{"formula": "YK2BiSeS3", "sg": "Pm", "xc": "r2SCAN", "average volume per atom [Å^3/atom]": 27.4}
{"formula": "Sn5SSe3Te", "sg": "R3m", "case": "+1.5% strain along [0001], no Poisson relaxation", "xc": "r2SCAN", "remark": "doubtful: a control may not isolate what it is meant to, or may not be quite as described", "wavenumber of the lowest-lying optical phonon at the Brillouin zone centre (negative if imaginary) [1/cm]": 29.38}
{"formula": "KCu4P3", "sg": "R-3m", "xc": "HSE06", "formation energy [eV/atom]": -0.07}
{"formula": "Ba2InO3Cl", "sg": "P4/nmm", "xc": "GW (G0W0@PBEsol)", "calculated min. direct gap [eV]": 3.983}
{"formula": "L1₂-ordered Pt3Ag", "case": "uniaxial strain ε = -0.8% along [001]", "xc": "LAK", "average volume per atom [Å^3/atom]": 16.6, "measured": "unstrained Pt3Ag (Pm-3m): volume 14.83 Å³/atom (diffraction)"}
{"formula": "Ga5N2As3", "sg": "I-4m2", "xc": "r2SCAN", "remark": "without LO-TO splitting", "highest-frequency Γ mode without LO–TO splitting [1/cm]": 490}
{"formula": "HfPd2Al", "sg": "P4/mmm", "xc": "M06-SX", "calculated VBM–CBM gap [eV]": 0.00, "measured": "HfPd2Al (L2_1, Fm-3m): band gap 0 eV (a metal, no gap)"}
{"formula": "silver gallium sulfide", "sg": "P3m1", "xc": "PET-MAD-S 1.6 (machine-learned potential)", "average volume per atom [Å^3/atom]": 18.9, "measured": "AgGaS2 (I-42d): volume 21.15 Å³/atom (diffraction)"}
{"formula": "PbSi3Ge4", "sg": "P3m1", "xc": "PBEsol+SOC", "near-Fermi-level density of states (DOS, window half-width ≈ 0.2 eV) [states/eV per atom]": 0.159}
{"formula": "Cd6ZnS7", "sg": "R3m", "xc": "r²SCAN+rVV10", "hole effective mass (harmonic mean over directions) [m_0]": 0.384}
{"formula": "ordered Ge0.2Si0.8", "sg": "I-4m2", "xc": "HSE06", "lattice parameter along the a axis [Å]": 3.880, "lattice parameter c [Å]": 27.37, "ρ [g cm⁻³]": 2.981, "nearest-neighbor distance averaged over all atoms [Å]": 2.367, "minimum first-shell distance around Si [Å]": 2.360, "distance from silicon to the furthest atom in its first coordination sphere [Å]": 2.394}
{"formula": "BaLaAu2Zn2", "sg": "P-3m1", "xc": "PBEsol", "near-Fermi-level density of states (DOS, window half-width ≈ 0.2 eV) [states/eV per atom]": 0.635, "G_VRH [GPa]": 17.57, "E_Hill [GPa]": 47.79, "C11 [GPa]": 97.11, "C12 [GPa]": 61.95, "C13 [GPa]": 41.06}